Within MACE-MPA-0+D3(BJ) (machine-learned potential), ordered In0.75Ga0.25Se0.5S0.5 in R3m, No. 160 (+2.4% biaxial strain in the (0001) plane) is found to have an elastic strain energy of 9.472 meV per atom and a mean in-plane normal stress in the tension-positive convention of 2.214 GPa.
Zr3ZnN in Cmcm, No. 63 was studied in PET-OMat-S (machine-learned potential), where its average volume per atom equals 17.3 Å³/atom.
Within PBEsol, InH2F in P4/mmm, No. 123 is found to have an average volume per atom of 15.2 Å³/atom.
Si3C5 in P-43m, No. 215 was studied in PET-OMat-S (machine-learned potential), where its lowest zone-centre optic mode frequency (negative when imaginary) equals 376.5 1/cm.
In experiments on Si (Fd-3m), the volume is 20.02 Å³/atom (298 K, diffraction). Within MEAM (force field), 4H-elemental silicon in P6_3/mmc, No. 194 is found to have an average volume per atom of 20.1 Å³/atom.
As measured, PtIn2 (Fm-3m) has a volume of 21.37 Å³/atom (diffraction). Within r2SCAN, PtIn2 in Fm-3m, No. 225 is found to have an average volume per atom of 21.9 Å³/atom.
In the lab, unstrained MnS (α, Fm-3m) shows an ordered moment of 5 μB (for Mn, 4.2 K). MnS (manganese monosulfide) in I-4m2, No. 119 (-0.75% biaxial strain in the (001) plane) was studied in PBEsol, where its maximum spin magnetic moment on a single atom equals 3.880 μ_B.
Within PBEsol, Fe4STe3 in Pmm2 (-1% biaxial strain in the (100) plane) is found to have an average DOS within approximately ±0.2 eV of the Fermi level of 0.720 states/eV per atom, a spin polarisation near the Fermi level of -16.74 %, a maximum spin magnetic moment on a single atom of 1.978 μ_B, an elastic strain energy of 0.756 meV per atom and a mean in-plane normal stress in the tension-positive convention of -0.537 GPa.